Calculated properties

orthorhombic Ca$_{3}$PSb in Pmm2, No. 25 (-1.5% (010) biaxial strain) was studied in HSE06@PBE, where its calculated band gap equals 0.84 eV. Within GLLB-SC, hexagonal HfSiC$_{2}$ in P6$_{3}$mc, No. 186 (ordering with P3m1 symmetry, 50% of pairs unlike) is found to have a calculated band gap of 2.22 eV. A sheet of MoSSe (in the unit cell of ZrSSe) was studied in PET-OMAD-S (machine-learned potential), where its lowest optical phonon at the zone centre (negative if imaginary) equals 56.98 cm⁻¹. Within PET-OMAD-S+D3(BJ) (machine-learned potential), hexagonal GaSe in P-6m2, No. 187 is found to have a shear modulus (Hill average) of 23.24 GPa, a Young's modulus (Hill average) of 58.19 GPa, an elastic constant C11 of 97.23 GPa, an elastic constant C12 of 30.82 GPa, an elastic constant C13 of 14.95 GPa and an elastic constant C33 of 54.90 GPa. Experiment gives it a C11 of 105 GPa (Brillouin scattering by Chiang et al.), a C12 of 32.5 GPa (Brillouin scattering by Chiang et al.), a C13 of 12.2 GPa (ε, single crystal, Brillouin scattering) and a C33 of 35.1 GPa (Brillouin scattering by Chiang et al.).